{"compound": "IrAsTe", "space_group": "Pca21", "system": "-1.5% uniaxial strain along [010]", "method": "PET-MAD-S 1.6 (machine-learned potential)", "volume [Å^3/atom]": 19.8}
{"compound": "TlNiScF6", "space_group": "P312", "method": "PBEsol", "second-order elastic constant C44 [GPa]": 12.05, "largest on-site spin moment [Bohr magnetons]": 1.687, "Poisson's ratio (Voigt–Reuss–Hill average)": 0.346, "longitudinal wave speed c_L in a polycrystal [km s⁻¹]": 3.468, "transverse sound velocity v_t of the polycrystalline aggregate [km s⁻¹]": 1.684, "Debye temperature derived from elastic moduli [K]": 220.8}
{"compound": "CaMnPH", "space_group": "P6_3mc", "method": "HSE06", "remark": "not the ground state", "theoretical bandgap energy [eV]": 0.00}
{"compound": "pyrochlore La2Sn2O7", "system": "+0.75% [001]/[110] shear strain", "method": "PBEsol", "E_strained − E_unstrained [meV per atom]": 0.211, "shear stress component [GPa]": 0.648}
{"compound": "4Ha-TaSe2", "system": "under biaxial strain of +1.5% in the (0001) plane", "method": "r2SCAN+D3(BJ)", "theoretical bandgap energy [eV]": 0.00, "expt.": "unstrained TaSe2 (P63/mmc): band gap 0 eV (a metal, no gap)"}
{"compound": "W2CoAg", "space_group": "Pmm2", "method": "HSE06", "density of states N(E) averaged over approximately E_F ± 0.2 eV [states/eV per atom]": 0.502, "⟨v_F⟩ [10⁵ m/s]": 5.467}
{"compound": "SiClF3", "space_group": "Cmc2_1", "system": "pressure: 4 GPa", "method": "HSE06+D3", "volume [Å^3/atom]": 15.0}
{"compound": "cubic K2SnCl6", "space_group": "Fm-3m", "method": "PBEsol", "Poisson's ratio (Voigt–Reuss–Hill average)": 0.284, "longitudinal wave speed c_L in a polycrystal [km s⁻¹]": 3.040, "transverse sound velocity v_t of the polycrystalline aggregate [km s⁻¹]": 1.670, "Debye temperature derived from elastic moduli [K]": 184.5}
{"compound": "IrMn3Ag2", "space_group": "Pm", "system": "under biaxial strain of -1% in the (001) plane", "method": "CHGNet 0.3.0 (machine-learned potential)", "remark": "doubtful", "E_strained − E_unstrained [meV per atom]": 1.169, "mean biaxial stress (tension positive) [GPa]": -1.225}
{"compound": "Sc3Ga2N5", "space_group": "I-4m2", "system": "-3.6% biaxial strain parallel to (001), zero out-of-plane strain", "method": "PBEsol", "CBM effective mass [mₑ]": 0.82}
{"compound": "C22H12Te4", "space_group": "P-1", "method": "LDA", "remark": "doubtful", "CBM effective mass [mₑ]": 2.77}
{"compound": "C8H10P2", "space_group": "P21/c", "system": "at 2 GPa", "method": "HSE06+D3(BJ)", "theoretical bandgap energy [eV]": 4.16}
{"compound": "V2Co", "space_group": "I4/mcm", "method": "SG4", "density of states N(E) averaged over approximately E_F ± 0.2 eV [states/eV per atom]": 1.111}
{"compound": "NiTiO3", "space_group": "R32", "system": "75% unlike-species pairs, R32 ordering", "method": "PBEsol", "volume [Å^3/atom]": 9.8, "expt.": "NiTiO3 (R-3): volume 10.08 Å³/atom (diffraction)"}
{"compound": "Ca4N2HBr", "space_group": "R-3m", "method": "HSE06", "theoretical E_g (direct) [eV]": 3.244}
{"compound": "Ni5PbSi", "space_group": "P4/mmm", "system": "on the lattice of Ni5GeSi", "method": "HSE06", "theoretical bandgap energy [eV]": 0.00}
{"compound": "C11H12FIN4O3", "space_group": "P1", "method": "revM11", "theoretical bandgap energy [eV]": 9.32}
{"compound": "Ta3HfO8", "space_group": "Cmmm", "method": "r2SCAN-L", "remark": "doubtful: it includes the strain energy of another functional's geometry", "energy relative to the I4/mmm ordering [meV per atom]": -0.131}
{"compound": "MgZnSe2", "space_group": "Pmc2_1", "method": "r²SCAN", "CBM effective mass [mₑ]": 0.18}
{"compound": "CdAt2", "space_group": "I-42d", "method": "PBEsol", "volume [Å^3/atom]": 42.9}
{"compound": "MgPb3Hg2Te6", "space_group": "C2", "method": "HSE06", "theoretical bandgap energy [eV]": 1.11}
{"compound": "Hf3TiS2Se6", "space_group": "P3m1", "method": "MACE-MPA-0+D3(BJ) (machine-learned potential)", "remark": "without LO-TO splitting", "highest phonon wavenumber at q = 0 (without LO–TO splitting) [cm⁻¹]": 313}
{"compound": "Mn2NiIn3", "space_group": "P4/mmm", "system": "under biaxial strain of +2% in the (110) plane", "method": "PBEsol", "total magnetic moment per atom [Bohr magnetons per atom]": 1.03}
{"compound": "Xe", "space_group": "P6_3/mmc", "system": "pressure: 1.5 GPa", "method": "PET-OMat-S+D3(BJ) (machine-learned potential)", "K_0 [GPa]": 10, "expt.": "Xe (fcc, Fm-3m) at ambient pressure: bulk modulus 3.6 GPa (low temperature)"}